DFT results

formula & symmetry & case & theory & calculated VBM–CBM gap [eV] & expt. \\
\hline
VPd3 & I4/mmm & on the lattice of MnPd3 & LAK & 0.00 & - \\
zircon-type ZrSiO4 & - & -0.75% uniaxial strain along [001] & PBE0@PBE & 7.65 & unstrained ZrSiO4 (body-centred tetragonal, I41/amd): band gap 6.5 eV (approximate experimental value) \\
SnAs & Fm-3m & on the lattice of SnSb & PBEsol & 0.00 & - \\
Li2VNbO6 & Amm2 & - & r²SCAN0 & 4.87 & - \\
Ba2NbZrO6 & P4/mmm & +6.75% shear strain between [110] and [001] & PBE & 0.00 & - \\
Fe5Rh4Ni & P4/m & - & PBE & 0.00 & - \\
Ba2MgB6O12 & R-3 & at 3 GPa & HSE06@PBE & 7.21 & Ba2MgB6O12 (R-3) at ambient pressure: optical gap 6.97 eV (single crystal, UV transmission cut-off) \\
Mo2Zr2TiN5 & R-3m & - & SCAN & 0.00 & - \\
In2GeSnO7 & Cm & - & HSE06@PBE & 3.31 & - \\
Ag2VNbO6 & Fm-3m & - & r2SCAN & 0.61 & - \\
InAlCO & P63mc & - & HSE06 & 1.32 & - \\
VO2 & I4/mmm & +1% biaxial strain in the (100) plane, other dimensions held & PBEsol & 0.00 & unstrained VO2 (monoclinic, P21/c): optical gap 0.62 eV (semiconducting phase, just below the 340 K transition, optical measurements) \\
hexagonal BN & - & +1% uniaxial strain along [11-20] & LDA & 3.33 & unstrained BN (hexagonal, P63/mmc): band gap 6.4 eV (approximate) \\
Pb2MgS2Se & P-3m1 & +2% biaxial strain in the (0001) plane & PBE0 & 1.67 & - \\
Pt2Al3 & P-3m1 & at 16 GPa & rVV10 & 0.00 & - \\
Si-I & - & at 3 GPa & HSE06 & 1.24 & Si (diamond structure, Fd-3m) at ambient pressure: band gap 1.12 eV \\